compound & symmetry & case & functional & remark & result & measured \\
\hline
CdPt2Si2 & C2/m & on the lattice of MgPt2Si2 & rev-vdW-DF2 & - & density of states within about 0.2 eV of the Fermi level 0.335 states/eV per atom & - \\
PdRh & P6̄m2 & - & DFT-PBEsol & - & density of states within about 0.2 eV of the Fermi level 2.070 states/eV per atom; mean Fermi velocity 2.616 10⁵ m/s; Drude plasma energy (mean over directions) 6.281 eV; Drude plasma energy (in the basal plane) 6.217 eV; Drude plasma energy (along c) 6.407 eV; resistivity times mean free path, ρλ (mean over directions) 4.850 10⁻¹⁶ Ω m² & - \\
GaNi₂Zn & P6₃/mmc & - & DFT (LDA) & - & density of states within about 0.2 eV of the Fermi level 0.530 states/eV per atom & - \\
CoRu₇ & Fm3̄m & - & WC & - & density of states within about 0.2 eV of the Fermi level 1.007 states/eV per atom & - \\
HfPdCuIn & F-43m & - & DFT (LDA) & - & density of states within about 0.2 eV of the Fermi level 0.369 states/eV per atom; mean Fermi velocity 5.229 10⁵ m/s & - \\
CoGa₂ & P4/mmm & +2% (110) biaxial strain & rev-vdW-DF2 & - & density of states within about 0.2 eV of the Fermi level 0.579 states/eV per atom; mean Fermi velocity 5.024 10⁵ m/s; energy relative to the unstrained cell 7.529 meV/atom; mean in-plane stress, positive in tension 4.176 GPa & - \\
MgTaZn & P4/nmm & - & DFT-PBEsol & - & density of states within about 0.2 eV of the Fermi level 0.525 states/eV per atom; elastic constant C11 212.7 GPa; elastic constant C12 36.66 GPa; elastic constant C13 61.82 GPa; elastic constant C33 129.9 GPa; elastic constant C44 50.73 GPa & - \\
Fe₂MnRh & I4/mmm & - & DFT-PBEsol & doubtful & density of states within about 0.2 eV of the Fermi level 0.778 states/eV per atom; mean Fermi velocity 2.862 10⁵ m/s; spin polarisation near the Fermi level -5.27 %; shear modulus (Hill average) 121.2 GPa; Young's modulus (Hill average) 299.1 GPa; elastic constant C11 297.9 GPa & - \\
B₃CMo₆ & Amm2 & -1.5% (001) biaxial strain & DFT (LDA) & - & density of states within about 0.2 eV of the Fermi level 0.496 states/eV per atom; energy relative to the unstrained cell 5.925 meV/atom; mean in-plane stress, positive in tension -5.742 GPa & - \\
AsSi₂Ti₆ & P6̄2m & - & DFT-r2SCAN & - & density of states within about 0.2 eV of the Fermi level 0.379 states/eV per atom & - \\
CoIrSi₂ & Pmn2₁ & cell parameters taken from IrPdSi₂ & DFT-HSE06 & - & density of states within about 0.2 eV of the Fermi level 0.515 states/eV per atom & - \\
Ba2Cu2CoO2S2 & I4/mmm & at 6 GPa & DFT (LDA) & - & density of states within about 0.2 eV of the Fermi level 0.399 states/eV per atom; spin polarisation near the Fermi level -50.65 %; largest spin moment on one atom 1.456 μB & Ba2Cu2CoO2S2 (I4/mmm) at ambient pressure: ordered moment = 4.5 μB (for Co, 5 K, powder neutron diffraction) \\
Bi₂ScSi₂Zr & P4mm & - & HISS & - & density of states within about 0.2 eV of the Fermi level 0.363 states/eV per atom; shear modulus (Hill average) 67.24 GPa; Young's modulus (Hill average) 160.4 GPa; elastic constant C11 172.1 GPa; elastic constant C12 49.09 GPa; elastic constant C13 49.26 GPa & - \\
GaMn & Cmcm & - & DFT-HSE06 & - & density of states within about 0.2 eV of the Fermi level 0.435 states/eV per atom; spin polarisation near the Fermi level -45.22 %; largest spin moment on one atom 4.064 μB & - \\
CaCuIrLa & Amm2 & - & AM05+SOC & - & density of states within about 0.2 eV of the Fermi level 0.594 states/eV per atom; mean Fermi velocity 3.721 10⁵ m/s & - \\
Sc2MoC2 & C2/c & - & DFT-r2SCAN & - & density of states within about 0.2 eV of the Fermi level 0.492 states/eV per atom & - \\
CaIr₂Zr₂ & I4/mmm & -1.5% (001) biaxial strain & LAK & - & density of states within about 0.2 eV of the Fermi level 0.666 states/eV per atom; energy relative to the unstrained cell 5.176 meV/atom; mean in-plane stress, positive in tension -2.487 GPa & - \\
ordered Hf₀.₅Ti₀.₅Pd₂Al & P6̄m2 & - & DFT-PBEsol & - & density of states within about 0.2 eV of the Fermi level 0.665 states/eV per atom; shear modulus (Hill average) 49.63 GPa; Young's modulus (Hill average) 135.4 GPa; elastic constant C11 253.3 GPa; elastic constant C12 132.2 GPa; elastic constant C13 112.6 GPa & - \\
Se₂Ta & R3̄m & [11̄00], [112̄0] shear strain component = +2.25% & optB88-vdW & - & density of states within about 0.2 eV of the Fermi level 0.572 states/eV per atom; mean Fermi velocity 4.729 10⁵ m/s & - \\
C₄Mn & Pnnm & cell parameters taken from MnB₄ & DFT-r2SCAN & doubtful & density of states within about 0.2 eV of the Fermi level 0.266 states/eV per atom; spin polarisation near the Fermi level -12.44 %; largest spin moment on one atom 1.823 μB & - \\
PtS₂Se₂Ti & P3m1 & -2% axial strain in the [11̄00] direction & DFT (LDA) & - & density of states within about 0.2 eV of the Fermi level 0.208 states/eV per atom & - \\
CaCuSi3 & I4mm & - & DFT-PBEsol & - & density of states within about 0.2 eV of the Fermi level 0.204 states/eV per atom; shear modulus (Hill average) 47.43 GPa; Young's modulus (Hill average) 121.5 GPa; elastic constant C11 137.2 GPa; elastic constant C12 68.07 GPa; elastic constant C13 65.40 GPa & - \\
In₅N₄P & R3m & -0.75% axial strain in the [0001] direction & r²SCAN+D4 & - & density of states within about 0.2 eV of the Fermi level 0.064 states/eV per atom; energy relative to the unstrained cell 0.582 meV/atom; uniaxial stress, positive in tension -1.361 GPa & - \\
CsCd2 & Imma & - & DFT-r2SCAN & - & density of states within about 0.2 eV of the Fermi level 0.691 states/eV per atom & - \\
MnFe2Ni & I4/mmm & +1% biaxial strain in the (001) plane & HSE12s & doubtful: the run may have ended in a false, metastable or unconverged electronic or spin state & density of states within about 0.2 eV of the Fermi level 0.470 states/eV per atom; spin polarisation near the Fermi level -50.62 %; energy relative to the unstrained cell 1.661 meV/atom & - \\
Ga2Al2N3As & P3m1 & - & rMS-RPBEl & - & density of states within about 0.2 eV of the Fermi level 0.123 states/eV per atom & - \\
MgZr₂ & I4/mmm & cell parameters taken from Zr₂Cd & LDA+SOC & - & density of states within about 0.2 eV of the Fermi level 0.979 states/eV per atom; mean Fermi velocity 2.989 10⁵ m/s & - \\
MgPd₂Zr & Fm3̄m & - & BEEF-vdW & - & density of states within about 0.2 eV of the Fermi level 0.699 states/eV per atom; mean Fermi velocity 4.804 10⁵ m/s & - \\
Si₃W₂Zn & P4mm & - & mBEEF & - & density of states within about 0.2 eV of the Fermi level 0.612 states/eV per atom & - \\
NSbTi₂ & P6₃/mmc & - & OFR2 & - & density of states within about 0.2 eV of the Fermi level 0.488 states/eV per atom & - \\
IrNbZr₂ & Ama2 & cell parameters taken from Ta₂NbIr & AM05 & - & density of states within about 0.2 eV of the Fermi level 0.843 states/eV per atom & - \\
Co3Al2Ge & Cmmm & on the lattice of Co3Ga2Ge & vdW-DF2 & - & density of states within about 0.2 eV of the Fermi level 0.452 states/eV per atom; spin polarisation near the Fermi level 45.14 %; largest spin moment on one atom 0.601 μB & - \\